Simulation summary

ZrSiO4 in Pmn21 by GGA-PBEsol → average volume per atom 10.3 Å^3/atom [observed: ZrSiO4 (I41/amd): volume 10.97 Å³/atom (diffraction)]
Sr$_2$Pt$_2$Cd in Immm, No. 71, +6.75% [100]/[010] shear strain by PET-OMAD-S (machine-learned potential) → total energy per atom referenced to zero strain 13.03 meV/atom, τ$_{shear}$ 2.596 GPa
In$_2$Ga$_2$SeTe$_3$ in Fmm2, No. 42, uniaxial [010] strain of +4.5%, laterally clamped by GGA-PBE → average distance from each atom to its closest neighbor 2.771 angstrom, shortest Te–neighbor distance in the first coordination shell 2.687 angstrom, maximum first-shell bond length around tellurium 2.691 angstrom
ordered Hf$_{0.5}$Ti$_{1.5}$N in Amm2, No. 38, under uniaxial strain of +1% in the [010] direction by GGA-PBEsol → unit-cell edge length a 3.060 angstrom, unit-cell edge length b 7.020 angstrom, c-axis lattice parameter 7.196 angstrom, calculated density 7.523 g/cm³, average distance from each atom to its closest neighbor 2.090 angstrom, shortest N–neighbor distance in the first coordination shell 2.067 angstrom
Cu$_2$GaAlO$_4$ in P$\bar{3}$m1, No. 164, under uniaxial strain of -1% in the [11$\bar{2}$0] direction by SevenNet-0 (machine-learned potential) → average volume per atom 10.7 Å^3/atom
AgCo$_2$Ni in I4/mmm, No. 139 by SevenNet-l3i5 (machine-learned potential) → average volume per atom 12.7 Å^3/atom
Ta3Nb3Ga2 in Pmm2 by GGA-PBEsol → density of electronic states g(E) within roughly 0.2 eV on either side of the Fermi level 1.392 states/eV per atom
Ba2HfZrO6 in Fm-3m by revPBE → computed E$_{gap}$ 3.53 eV
ordered AlAs$_{0.5}$Sb$_{0.5}$ in Cm, No. 8, Cm ordering, 50% unlike pairs by GGA-PBEsol → calculated density 3.995 g/cm³, average distance from each atom to its closest neighbor 2.518 angstrom, unit-cell edge length a 7.249 angstrom, unit-cell edge length b 4.192 angstrom, c-axis lattice parameter 7.268 angstrom, β angle of the conventional unit cell 109.4 degrees
TaRuRhCo in Pmmm, +3% uniaxial strain along [010] by GGA-PBEsol → density of electronic states g(E) within roughly 0.2 eV on either side of the Fermi level 0.924 states/eV per atom, average v$_F$ 3.732 10⁵ m/s, total energy per atom referenced to zero strain 9.334 meV/atom, σ$_{uniaxial}$ (tensile > 0) 7.479 GPa
HfTi$_2$NbN$_4$ in Pmm2, No. 25, P = 6 GPa by WC → density of electronic states g(E) within roughly 0.2 eV on either side of the Fermi level 0.389 states/eV per atom
LiMnO2 in Pmmn, +1.5% biaxial strain in the (010) plane, other dimensions held by GGA-PBEsol → computed E$_{gap}$ 0.95 eV
Y11Co4In9 in Cmmm by GGA-PBE → max. atomic spin moment m$_s$ 0.020 μ_B
ordered KCl$_{0.75}$Br$_{0.25}$ in Pmmm, No. 47 by LAK → effective mass of electrons 0.38 m_0
NiAs-type SnCu, P = 3 GPa by GGA-PBEsol → computed E$_{gap}$ 0.00 eV
β-lead dioxide in P4$_2$/mnm, No. 136 by GGA-PBE → ΔE$_f$ -0.83 eV per atom [observed: formation enthalpy -277.4 kJ/mol (tetragonal, 298 K)]
Cd$_2$ZnSe$_3$ in P3m1, No. 156, (11$\bar{2}$0) biaxial strain, ε = -0.75% by GGA-PBEsol → unit-cell edge length a 4.171 angstrom, c-axis lattice parameter 20.60 angstrom, calculated density 5.596 g/cm³, average distance from each atom to its closest neighbor 2.531 angstrom, shortest Zn–neighbor distance in the first coordination shell 2.437 angstrom, maximum first-shell bond length around zinc 2.519 angstrom
Mg$_2$CuCd in Fm$\bar{3}$m, No. 225 by GGA-PBEsol → computed E$_{gap}$ 0.00 eV
ScPb$_2$BiO$_6$ in P4/mmm, No. 123 by RPBE → average volume per atom 15.6 Å^3/atom
LaYAl2O6 in R32, -1.2% uniaxial strain along [0001] by GGA-PBEsol → effective mass of electrons 1.27 m_0
BaAl$_2$ZrO$_6$ in P4/mmm, No. 123 by rigid-ion Morse (force field) (remark: without LO-TO splitting) → ω$_{max}$(Γ) 883 cm^-1
ordered GeS$_{0.4}$Se$_{0.6}$ in C2/m, No. 12, P = 1 GPa by MACE-MPA-0 (machine-learned potential) → average volume per atom 21.4 Å^3/atom
MnFePd6 in Fm-3m, +3% biaxial strain in the (001) plane by GGA-PBE → net magnetic moment μ 1.11 μ_B/atom
ordered In$_{0.125}$Ga$_{0.875}$P in P3m1, No. 156 by LDA → average volume per atom 20.2 Å^3/atom